First-principles data

LiMgGa3As4 (#186) | HSE06+D3 | calculated least direct gap 1.38 eV | density 4.77 g/cm³ | energy above competing phases 79 meV/atom
Tl5Se2Br (#140) | HSE06 | calculated least direct gap 0.52 eV
rosiaite (PbSb2O6) | HSE06 | calculated least direct gap 3.71 eV
Li2SeCl6 (#162) | HSE06 | calculated least direct gap 3.61 eV
Ba2BiSbO6 (#148) | HSE06 | calculated least direct gap 4.03 eV | density 7.46 g/cm³ | energy above competing phases -10 meV/atom
BiMgO(BO3) (Pnma) | HSE06 | calculated least direct gap 4.07 eV | calculated band gap with spin-orbit coupling 3.54 eV
LiAgCrO4 (R3) | HSE06 | calculated least direct gap 3.02 eV
TeI3Br (#71) | optB86b-vdW | calculated least direct gap 0.29 eV
La2MgO4 (Cmce) | HSE06 | calculated least direct gap 4.67 eV
Hg4[B3O5(OH)]2·H2O (P1) | r2SCAN | calculated least direct gap 3.98 eV
Na5I3Br2 (#71) | HSE06 | calculated least direct gap 4.53 eV
InAlO2 (#122) | HSE06 | calculated least direct gap 2.55 eV | density 4.81 g/cm³ | energy above competing phases 254 meV/atom
K2MgV4O12 (#198) | HSE06 | calculated least direct gap 3.25 eV
Na3AlTa2O8 (#26) | r2SCAN | calculated least direct gap 3.23 eV
perite (PbBiO2Cl) | HSE06 | calculated least direct gap 3.17 eV | calculated band gap with spin-orbit coupling 2.97 eV | density 8.08 g/cm³ | energy above competing phases -51 meV/atom; vs expt.: optical gap 2.45 eV (at an unstated temperature, by diffuse reflectance, on a powder), density 8.24 g/cm³ (perite, X-ray cell)
Hg2Ge2O5 (#12) | HSE06 | calculated least direct gap 3.92 eV | density 7.29 g/cm³ | energy above competing phases 71 meV/atom
HgZnAsO4 (#2) | HSE06 | calculated least direct gap 3.59 eV
CsNaZrTe3 (#63) | HSE06 | calculated least direct gap 0.81 eV
K2AgPdCl5 (#123) | HSE06 | calculated least direct gap 2.45 eV | density 2.99 g/cm³ | energy above competing phases 52 meV/atom
Au2HgAs2 (Cmcm) | r²SCAN+rVV10 | calculated least direct gap 0.51 eV
La2O2Te (#139) | HSE06 | calculated least direct gap 3.06 eV
NbBr2F2 (Immm) | HSE06 | calculated least direct gap 3.00 eV
AuPO4 (Ibam) | HSE06 | calculated least direct gap 2.80 eV
(H3O)GeCl3 (#146) | HSE06 | calculated least direct gap 5.34 eV
Ba2PbB6O12 (#167) | HSE06 | calculated least direct gap 5.59 eV
K2SnBr6 (P21/c) | HSE06 | calculated least direct gap 2.81 eV | calculated band gap with spin-orbit coupling 2.74 eV
Hg3AlOF7 (#8) | r²SCAN+D4 | calculated least direct gap 1.35 eV
BaSrNBr (#166) | HSE06 | calculated least direct gap 2.38 eV
MgB2C2 (Cmce) | HSE06 | calculated least direct gap 1.99 eV | density 2.45 g/cm³ | energy above competing phases -86 meV/atom